DFT results

r²SCAN predicts that Ti2NbGe (space group P4/mmm, no. 123) has a volume of 16.1 Å³/atom. r²SCAN predicts that ordered Hf0.4Zr0.6 (space group C2/c, no. 15) has a volume of 23.0 Å³/atom. When Tb2CuB8O16 (P21/c) is measured, the volume is 9.87 Å³/atom (diffraction). r²SCAN+U gives Tb2CuB8O16 (space group P21/c, no. 14) a volume of 9.8 Å³/atom. r²SCAN predicts that Ti2FeCo (space group P4/mmm, no. 123) has a volume of 13.3 Å³/atom. r²SCAN+rVV10 predicts that AcIClF (space group R3m, no. 160) has a volume of 29.3 Å³/atom. r²SCAN predicts that LaYIn6 (space group P-6m2) has a volume of 25.9 Å³/atom. r²SCAN predicts that VNi2P2 (space group P-3m1, no. 164) has a volume of 12.8 Å³/atom. r²SCAN+rVV10 predicts that Ba3AuO (space group C2/m) has a volume of 35.5 Å³/atom. r²SCAN+U predicts that Ba3FeIr2O9 (space group P63/mmc, no. 194) has a volume of 13.6 Å³/atom. r²SCAN+rVV10 predicts that CaLa2Te2 (space group P4/mbm) has a volume of 32.1 Å³/atom. r²SCAN gives RaBe(PO4)F (space group Cc) a volume of 13.0 Å³/atom. r²SCAN+rVV10 predicts that HgMnSe2 (space group R-3m, no. 166) has a volume of 23.0 Å³/atom.